First-principles data

- CsCl-type AuMg: PBEsol E_form -0.61 eV/atom
- Ta2RhAu (P4/mmm): r2SCAN D(E) averaged from about 0.4 eV below to about 0.4 eV above EF 0.596 states/eV per atom, highest zone-center phonon frequency of the computed cell 206.2 1/cm, mixing enthalpy with respect to P4/mmm TaRh and P4/mmm TaAu -14.83 meV/atom
- RbTlBa2Br6 (R3): PET-OMat-S (machine-learned potential) incompressibility 14 GPa
- ScZnRhO4 (Imma): HSE06 calculated energy gap 2.63 eV
- MoPt8 (I4/mmm): PET-OMat-S (machine-learned potential) V/N 15.5 A^3/atom
- V4GaC2As (P-6m2): PET-OMAD-S (machine-learned potential) c44 149.7 GPa, Poisson's ratio νH in the Hill approximation 0.246, polycrystalline longitudinal sound velocity 7.028 km s⁻¹, transverse acoustic velocity vT in polycrystalline form 4.081 km s⁻¹, elastic-constant Debye temperature TD 595.8 K
- V2Co2SiGe (P-4m2): PBEsol V/N 13.2 A^3/atom
- TaVCu6Zn4 (I4/mmm): HSE06 E_form -0.02 eV/atom
- CsLiS (R-3m): PBEsol (remark: without LO-TO splitting) highest phonon wavenumber at q = 0 (without LO–TO splitting) 423 1/cm
- AgCuF6 (R-3): LDA largest local spin magnetic moment μ_spin 0.000 μB
- La3O4At (P4/mmm): AM05 mean high-frequency relative permittivity 5.007, mean long-wavelength refractive index 2.237, ne − no -0.194
- BaHOBr (P63mc), cell parameters taken from SrHOBr: vdW-DF2 frequency of the lowest Γ-point optical mode (negative values denote imaginary frequencies) 26.39 1/cm
- Al2NP (R3m), cell parameters taken from Ga2NP: HSE06 calculated energy gap 0.43 eV
- SrCaRh4Sn4 (Cmmm): PET-OMAD-S (machine-learned potential) frequency of the lowest Γ-point optical mode (negative values denote imaginary frequencies) 27.40 1/cm
- 10H-SiC (P3m1), at 16 GPa: optB86b-vdW V/N 9.8 A^3/atom [experiment: SiC (P3m1) at ambient pressure: volume 10.34 Å³/atom (diffraction)]
- CdGaAsS (R3m): r2SCAN length of lattice vector a 4.051 Å, c lattice constant 20.23 Å, density ρ 5.012 g cm⁻³, ⟨dNN⟩ 2.419 Å, smallest first-neighbour distance of arsenic 2.461 Å, maximum first-shell As–neighbour separation r_max 2.610 Å